Computed values

Cu2MgGeTe2Se2 in Fmm2, no. 42 / DFT-r2SCAN / volume per atom 25 Å³ per atom
rutile HfO2 in P42/mnm, -1% biaxial strain in the (001) plane / LAK / volume per atom 12 Å³ per atom [experimental value: unstrained HfO2 (P21/c): volume = 11.53 Å³/atom (diffraction)]
BiMg2SrSb in Cmcm, no. 63 / DFT-PBEsol / volume per atom 29 Å³ per atom
wurtzite boron arsenide, -1.5% axial strain in the [0001] direction / DFT-r2SCAN / volume per atom 14 Å³ per atom [experimental value: unstrained BAs (F-43m): volume = 13.63 Å³/atom (diffraction)]
Ga2Ag2Y in Fmmm, no. 69 / HSEsol / volume per atom 19 Å³ per atom
HfSc2MgO6 in R3, no. 146 / DFT-PBEsol / volume per atom 11 Å³ per atom
CaPdRhP2 in I-4m2 / PET-OMat-S (machine-learned potential) / volume per atom 16 Å³ per atom
Zn6S5Se in P31m, no. 157 / rev-vdW-DF2 / volume per atom 21 Å³ per atom
AlPdIrZr in F-43m, no. 216 / DFT-PBEsol / volume per atom 16 Å³ per atom
SnSe2O6 in P21/c, -2.4% biaxial strain in the (100) plane / DFT-PBEsol / volume per atom 15 Å³ per atom
Al3NPAs in P3m1, no. 156, pressure: 16 GPa / DFT-HSE06 / volume per atom 15 Å³ per atom
SnCdSTe in Pmm2, no. 25 / PET-OMAD-S (machine-learned potential) / volume per atom 27 Å³ per atom
LuYCs2S4 in P-3m1, no. 164 / PET-MAD-S 1.6+D3(BJ) (machine-learned potential) / volume per atom 28 Å³ per atom
Ge3N2O3 in Cmcm / DFT-r2SCAN / volume per atom 11 Å³ per atom
Zn3MgS4 in P3m1, no. 156 / DFT (LDA) / volume per atom 19 Å³ per atom
Sr2CAs2ClBr in Cm, no. 8 / DFT-PBEsol / volume per atom 28 Å³ per atom
In3AlGaBAs6 in Cm, no. 8 / r2SCANh+SOC / volume per atom 24 Å³ per atom
RuCu3 in I4/mmm / DFT-PBEsol / volume per atom 12 Å³ per atom
Au2AgCu2Sn in P-4m2 / BEEF-vdW / volume per atom 21 Å³ per atom
Cu3AgY2 in P4mm, no. 99 / PET-OMat-S (machine-learned potential) / volume per atom 19 Å³ per atom
Zn3Mg2S3Te2 in R3m, no. 160, +2% axial strain in the [1-100] direction / r2SCAN+rVV10 / volume per atom 24 Å³ per atom
SnGa2Zn2 in P-3m1, no. 164 / r2SCAN+rVV10 / volume per atom 19 Å³ per atom
AlCuMg4 in I422, no. 97 / DFT (LDA) / volume per atom 19 Å³ per atom
Nb2Ti2SeS in Imma, no. 74 / r2SCAN+D3(BJ) / volume per atom 18 Å³ per atom